DFT results

rhombohedral GaVF6 (space group R-3), +1.5% biaxial strain parallel to (0001) | LDA (remark: doubtful: it relaxed to a cell whose proportions differ from the given one's by over 8%) | maximum atom-resolved spin moment: 1.799 μ_B | strain energy: 1.206 meV per atom | mean in-plane stress (negative in compression): 1.108 GPa
monoclinic CuAuNa2Se2 (space group C2/m) | r2SCAN (remark: doubtful: two programs disagree under PBEsol) | direction-averaged optical dielectric constant: 6.706 | long-wavelength index of refraction (isotropic average): 2.590
cubic Co4MoTa (space group F-43m) | PBEsol | minimum optical phonon frequency ω_min at the Γ point (imaginary modes negative): -73.03 cm⁻¹
TiGeO4 (space group I-4m2), -3.6% biaxial strain in the (110) plane, other dimensions held | r2SCAN (remark: without LO-TO splitting) | top zone-centre optical mode: 849 cm⁻¹
rhombohedral Na2GeTeO6 (space group R-3), lattice fixed to that of Na2TiTeO6 | r2SCAN | calculated electronic band gap: 1.17 eV
rock-salt BaO (space group Fm-3m), +0.5% biaxial strain in the (110) plane | DD-r2SCANH | calculated Eg (direct): 4.177 eV [experimental value: unstrained BaO (NaCl type, Fm-3m): smallest direct gap 3.98 eV (single crystal, 2 K, direct gap at X point)]
orthorhombic Ru2MoTi (space group Cmcm) | PBEsol | calculated electronic band gap: 0.00 eV
α-AgGaO2 (space group R-3m), -3% biaxial strain in the (0001) plane | PET-OMAD-S (machine-learned potential) | volume per atom: 11.3 A^3/atom [experimental value: unstrained AgGaO2 (Pna21): volume 13.59 Å³/atom (293 K, diffraction)]
Heusler InCu2Ti (space group Fm-3m) | r2SCAN | electron-phonon coupling constant λ: 0.282 | electron MFP at 300 K: 6.819 nm
tetragonal KNaSeO4 (space group I-4) | MS-B86bl | CBM effective mass: 0.72 m_0
RaGaO6I (space group P312) | r2SCAN+D4 | minimum optical phonon frequency ω_min at the Γ point (imaginary modes negative): 79.12 cm⁻¹ | direction-averaged optical dielectric constant: 3.216 | long-wavelength index of refraction (isotropic average): 1.793 | birefringence (ne − no): -0.077
tetragonal Fe5W3 (space group P4/mmm), under 1.5 GPa pressure | LDA | magnetic moment: 1.00 μB per atom
Ti6Al2N (space group Fm-3m) | MACE-MPA-0 (machine-learned potential) | volume per atom: 15.2 A^3/atom
orthorhombic ordered Sn0.75Si0.25 (space group Pmma) | HSE06 (remark: without LO-TO splitting) | top zone-centre optical mode: 332 cm⁻¹
monoclinic HfS3 (space group P2_1/m), +3% uniaxial strain parallel to [010] | rVV10 | minimum optical phonon frequency ω_min at the Γ point (imaginary modes negative): 68.30 cm⁻¹
rhombohedral RbCO3 (space group R-3c), -3.6% biaxial strain parallel to (11-20) | HSE06 | calculated electronic band gap: 0.00 eV